DFT (PBEsol) gives HfSnSi2O8 (space group No. 44) (remark: doubtful: it includes the strain energy of another functional's geometry) a formation energy of -2.62 eV per atom.
DFT (PBEsol) predicts that a neutral molybdenum-on-aluminum antisite defect (next to 8 Al, 2 Mo and 2 Ti) in Al6MoTi (space group No. 12) (24-atom host supercell, chemical potentials taken from the elemental phases) has a formation energy of 1.38 eV.
DFT (PBEsol) gives Cd substituting for In in chalcopyrite CuInSe2 (space group I-42d) (12.5% Cd) a lattice constant a of 5.745 Å, a lattice constant c of 11.65 Å, a mean distance from the doped site to its 4 nearest neighbours of 2.619 Å and a change in volume per atom of -0.284 %.
SevenNet-l3i5 (machine-learned potential) gives HfGeSi2O8 (space group No. 21) a formation energy of -2.42 eV per atom.
DFT (PBE) predicts that ε-SnAg3 has a density of states within about 0.4 eV of the Fermi level of 0.260 states/eV per atom.
DFT (PBE) predicts that HgMnTe2(11-20) (space group No. 160) (d_slab = 9.1 Å) (remark: not the ground state) has a magnetic moment of 1.25 μB per atom.
PBE+D3(BJ) predicts that a sheet of Sb2Te3 (space group No. 166) (1 layer thick) has an ionization energy of 4.89 eV.
PBE+D3(BJ) predicts that Pt6Se5STe6 (space group No. 157) has a volume of 21.5 Å³ per atom.
hybrid DFT (HSE06) predicts that the (11-20) surface of HgZnSeTe (space group R3m) (4.4 Å film) has a calculated band gap of 2.52 eV.
PET-OMAD-S (machine-learned potential) predicts that a neutral Sb vacancy in InAlPSb (space group Pmm2) (32-atom cell, from the pure elements) (remark: doubtful: the cell isn't fully relaxed) has a formation energy of 1.83 eV.
DFT (PBE) predicts that Mn3Cd2Te5(11-20) (space group No. 160) (d_slab = 6.8 Å) (remark: not the ground state) has a largest spin moment on one atom of 4.554 μB.
DFT (LDA) predicts that a (0001) film of AlN (roughly 15 angstroms thick) has an ionization energy of 5.55 eV.
DFT (PBE) predicts that a (100) film of CoFe (about 8 Å thick, with Pt for the outermost Fe) (remark: doubtful) has a spin polarisation near the Fermi level of -63.18 %.
DFT (PBEsol) predicts that the (10-11) surface of TiO2 (space group P6222) (3.9 Å film) has a mean distance to the nearest neighbour of 1.868 Å, a distance between the film's outermost nuclei of 2.005 Å and a shortest distance between two atoms of 1.864 Å.
DFT (PBE) gives substitutional silver on the zinc site (site 4 of 6) in Zn3MgO4 (space group No. 156) (16.7% Ag-doped) a net spin moment of the cell of 1 μB and a largest spin moment on one atom of 0.570 μB.
DFT (PBE) predicts that PtGe2 (space group No. 58) (remark: doubtful: it includes the strain energy of another functional's geometry) has a formation energy of -0.33 eV per atom.
revPBE+D3(BJ) gives hexagonal diamond Sn(0001) (H-passivated thin film, t = 11.4 Å) an electron affinity of 4.22 eV.
DFT (PBE) gives the (101) surface of Ir2Cu (space group I4/mcm) (8.8 Å film) a work function of 5.11 eV.
DFT (PBE) gives wurtzite CdSe(10-10) (space group No. 186) (d_slab = 11.4 Å) a calculated band gap of 1.14 eV. In experiments on bulk CdSe (hexagonal, P63mc), the band gap is 1.8 eV.
DFT (PBE) gives substitutional zinc on the gallium site (site 2 of 2) in AlGa3As4 (space group No. 25) (site fraction 1/12) (remark: doubtful: it includes the strain energy of another functional's geometry) a substitution energy of 0.67 eV.
hybrid DFT (HSE06) predicts that rock-salt CsF(110) (d_slab = 8.5 Å) has a calculated smallest direct gap of 5.714 eV.
DFT (r2SCAN) predicts that a (001) film of MoW (film thickness ~13 Å, {110}-oriented with respect to the parent cubic axes, Re in place of the outermost Mo) (remark: doubtful: the average over energy may be far from the value at the Fermi level itself, and can even change the other way) has a density of states within about 0.2 eV of the Fermi level of 0.661 states/eV per atom.
DFT (r2SCAN) gives a sheet of Mo4S6TeSe an energy of mixing from Mo2S3Se and Mo2S3Te as such sheets of 2.090 meV/atom.
AM05 gives cubic ZrN(110) (d_slab = 9.6 Å) (remark: doubtful: it includes the strain energy of another functional's geometry) a surface energy of 2.85 J/m².
HSE06@PBE predicts that SiO2(010) (space group No. 9) (d_slab = 12.8 Å) has a calculated smallest direct gap of 3.748 eV. As measured, bulk SiO2 (P42/mnm) has an optical gap of 8.75 eV (single crystal, 290 K, optical absorption threshold).
DFT (LDA) predicts that a sheet of BN (space group P-6m2) (2 layers) has a cleavage energy of 0.16 J/m².
DFT (PBE) predicts that NbTaAl2N4O2 (space group No. 1) has a lattice constant a of 5.451 Å, a lattice constant b of 5.833 Å and a lattice constant c of 5.841 Å.
DFT (r2SCAN) predicts that a neutral Mn vacancy in MgMnO2 (space group C2/m) (32-atom cell) has a mean outward shift of the defect site's first shell of neighbours of 0.132 Å and a largest shift of a host atom of 0.267 Å.
DFT (PBE) predicts that CoFeN (space group No. 31) has a lattice constant a of 2.808 Å, a lattice constant b of 4.337 Å, a lattice constant c of 4.634 Å, a density of 7.578 g/cm³, a mean distance to the nearest neighbour of 1.884 Å and a shortest distance between two atoms of 1.881 Å.
DFT (PBEsol) gives rock-salt BaO(001) (d_slab = 13.7 Å) a calculated smallest direct gap of 2.066 eV. Experiment gives bulk BaO (NaCl type, Fm-3m) a smallest direct gap of 3.98 eV (single crystal, 2 K, direct gap at X point).
DFT (PBEsol) gives ilmenite SnCdO3(11-20) (d_slab = 5.5 Å) an electron affinity of 5.35 eV.
PET-MAD-S 1.6 (machine-learned potential) predicts that GaInSb2 (space group No. 156) (remark: without LO-TO splitting) has a highest zone-center phonon of 204 cm⁻¹.